DFT results

Pt4Se3SO16 [#44]
functional: SevenNet-0 (machine-learned potential)
remark: doubtful: it relaxed to a cell whose proportions differ from the given one's by over 8%
average volume per atom: 13.4 Å3/atom

Hf4V4SiGe3 [#38]
functional: r2SCAN
average volume per atom: 16.3 Å3/atom

La2Zn6Ge3 [P-62m]
functional: PBEsol
average volume per atom: 18.6 Å3/atom
experiment: volume 19.41 Å³/atom (diffraction)

ZrMn6AlSn5 [#187]
functional: PBEsol
average volume per atom: 16.1 Å3/atom

Mn3Ir2Se8 [C2/m]
functional: MACE-MPA-0 (machine-learned potential)
remark: not the ground state
average volume per atom: 22.6 Å3/atom

CaPdPtGe2 [#119]
functional: r2SCAN+SOC
average volume per atom: 18.8 Å3/atom

Rh2AlGa [P21]
functional: PBEsol
average volume per atom: 13.7 Å3/atom

La3YSc4Pt8 [I4/mmm]
functional: r2SCAN
average volume per atom: 20.5 Å3/atom